Simulation summary

With PBEsol, we obtain for potassium lanthanum tetrafluoride (P4/mmm, No. 123) a computed band gap of 6.59 eV. With r²SCAN, we obtain for HfVF6 (Fm-3m, No. 225) (lattice fixed to that of HfNbF6) a net magnetic moment of 0.38 μB per atom. Experimentally, TiCu2In (Fm-3m) has a volume of 15.05 Å³/atom (diffraction). Calculations on Heusler TiCu2In (Fm-3m) with r2SCAN-L yield a volume of 15.1 Å³ per atom. With r²SCAN, we obtain for Y3OsZn2 (P4/mmm, No. 123) an elastic constant C33 of 102.0 GPa, an elastic constant C44 of 50.75 GPa, a Poisson's ratio (Hill average) of 0.284, a longitudinal speed of sound in a polycrystal of 4.247 km/s, a transverse speed of sound in a polycrystal of 2.334 km/s and an elastic Debye temperature of 277.9 K. In the lab, GaAs (F-43m) shows a thermal conductivity of 0.46 W/(cm K), or 46 W/(m K) (high resistivity). Calculations on zincblende gallium monoarsenide with PET-MAD-S 1.6+D3(BJ) (machine-learned potential) yield a mean lattice thermal conductivity at 300 K of 39.70 W/(m K) and a mean lattice thermal conductivity at 300 K with a single isotope of each element of 40.60 W/(m K). With r²SCAN, we obtain for MgCdSe2 (P4/mmm, No. 123) (remark: doubtful: the gap is so narrow that the bands may be crossed or inverted) a computed smallest direct gap of 1.110 eV. Calculations on Be2Mg2Se3Te (R3m, No. 160) (uniaxially strained by +2% along [1-100]) with DD-RSH-CAM yield a computed smallest direct gap of 2.583 eV. Calculations on InGa3Al2N6 (Pmm2, No. 25) with HSE06 yield a computed smallest direct gap of 2.685 eV. Calculations on SrW2Si2C (P4/mmm, No. 123) with HSE06 yield a formation energy of -0.20 eV per atom. With PBEsol, we obtain for H4CrO2Br2 (C2/m) a lowest optical phonon at the zone centre (negative if imaginary) of 35.05 cm⁻¹. With DD-RSH-CAM, we obtain for CsRbTe2 (Pmc21, No. 26) a computed band gap of 2.28 eV. Calculations on Cd4Hg2S3Te2Se (Cm) with vdW-DF3-opt1 yield a volume of 28.9 Å³ per atom. With PBEsol, we obtain for Zr3Ti6CN2 (C2/m, No. 12) (+0.8% (001) biaxial strain) (remark: without LO-TO splitting) a highest zone-center phonon frequency of 669 cm⁻¹. With PET-OMat-S (machine-learned potential), we obtain for Ti4SiC2S (P-6m2, No. 187) an elastic constant C44 of 140.3 GPa, a Poisson's ratio (Hill average) of 0.218, a longitudinal speed of sound in a polycrystal of 8.573 km/s, a transverse speed of sound in a polycrystal of 5.145 km/s and an elastic Debye temperature of 725.0 K. Calculations on AgCu2 (P63/mmc, No. 194) with PBEsol yield a density of 9.774 g/cm³, a mean distance to the nearest neighbour of 2.555 Å, a lattice constant a of 2.678 Å, a lattice constant c of 12.85 Å and a mean distance from the Cu site to its 12 nearest neighbours of 2.642 Å. Calculations on TiV2TaC4 (Pmm2, No. 25) with PBEsol yield a bulk modulus of 312 GPa. Calculations on NbTa2W3 (P4/mmm, No. 123) with optB88-vdW (remark: doubtful: it includes the strain energy of another functional's geometry) yield a formation energy of -0.08 eV per atom. With r2SCAN+rVV10, we obtain for Fe2MnCo5Al4 (I4/mmm, No. 139) a density of states within about 0.4 eV of the Fermi level of 0.318 states/eV per atom, a spin polarisation near the Fermi level of 15.65 %, a largest spin moment on one atom of 3.320 μB and an energy of mixing from FeCo3Al2 and FeMn3Al2 in the P4/mmm structure of 26.10 meV/atom. With HSE03, we obtain for La4CuGa (P4/mmm) (remark: doubtful: it relaxed to a cell whose proportions differ from the given one's by over 8%) a computed band gap of 0.00 eV. Calculations on Sc4RuAg3 (P4/mmm, No. 123) with LDA yield a volume of 17.6 Å³ per atom. With PET-OMat-S (machine-learned potential), we obtain for CaBi2S4 (Cmcm, No. 63) a formation energy of -0.82 eV per atom. With HSE06, we obtain for ZrGaAl2 (I4/mmm) a lowest optical phonon at the zone centre (negative if imaginary) of 80.01 cm⁻¹. Calculations on Li2ScYSe4 (P2/m, No. 10) with PET-MAD-S 1.6 (machine-learned potential) yield a bulk modulus of 43 GPa. With r²SCAN, we obtain for TaNbAgNi (P4mm, No. 99) a density of states within about 0.2 eV of the Fermi level of 0.711 states/eV per atom, a mean Fermi velocity of 2.960 10⁵ m/s, a Drude plasma energy (mean over directions) of 3.669 eV, a Drude plasma energy (in the basal plane) of 3.943 eV, a Drude plasma energy (along c) of 3.049 eV and a resistivity times mean free path, ρλ (mean over directions) of 13.63 10⁻¹⁶ Ω m². Calculations on GaAlSb2 (P-4m2, No. 115) with HSE06 (remark: doubtful: it includes the strain energy of another functional's geometry) yield a formation energy of -0.26 eV per atom. Calculations on LuLiSSe (R-3m) with PBEsol (remark: without LO-TO splitting) yield a highest zone-center phonon frequency of 332 cm⁻¹. Calculations on Y6Al2N (Fm-3m) with r²SCAN yield a longitudinal speed of sound in a polycrystal of 5.250 km/s, a transverse speed of sound in a polycrystal of 3.147 km/s and an elastic Debye temperature of 356.5 K. Calculations on Ta2Pd (P4/nmm, No. 129) (applied [001]–[100] shear of +0.75%) with PBEsol yield a density of states within about 0.2 eV of the Fermi level of 0.807 states/eV per atom, an energy relative to the unstrained cell of 0.296 meV/atom and a shear stress of 0.741 GPa. With LDA, we obtain for In2Al2N3Sb (Pm, No. 6) (+3% (100) biaxial strain) a density of states within about 0.2 eV of the Fermi level of 0.148 states/eV per atom, an energy relative to the unstrained cell of 16.93 meV/atom and a mean in-plane stress, positive in tension of 5.404 GPa. Calculations on half-Heusler HfPtGe (F-43m) (+1.2% uniaxial strain along [001]) with optB88-vdW yield an energy relative to the unstrained cell of 1.058 meV/atom and a uniaxial stress, positive in tension of 1.432 GPa. With PBEsol, we obtain for ZrSi2C3 (Imm2, No. 44) (remark: without LO-TO splitting) a highest zone-center phonon frequency of 789 cm⁻¹. With PBEsol, we obtain for AuGaS2 (R-3m, No. 166) a hole mass (harmonic mean over directions) of 0.534 m_e, a shear modulus (Hill average) of 22.99 GPa, a Young's modulus (Hill average) of 63.00 GPa, an elastic constant C11 of 100.0 GPa and an elastic constant C12 of 40.09 GPa.